DFT results

| Compound | Symmetry | Functional | Lattice constant a [Å] | Lattice constant c [Å] | Density [g/cm³] | Mean distance to the nearest neighbour [Å] | measured |
|---|---|---|---|---|---|---|---|
| Zn$_{2}$BaP$_{2}$ | I4/mmm | PBEsol | 3.972 | 13.03 | 5.333 | 2.634 | a = 4.019, c = 13.228 Å (diffraction) |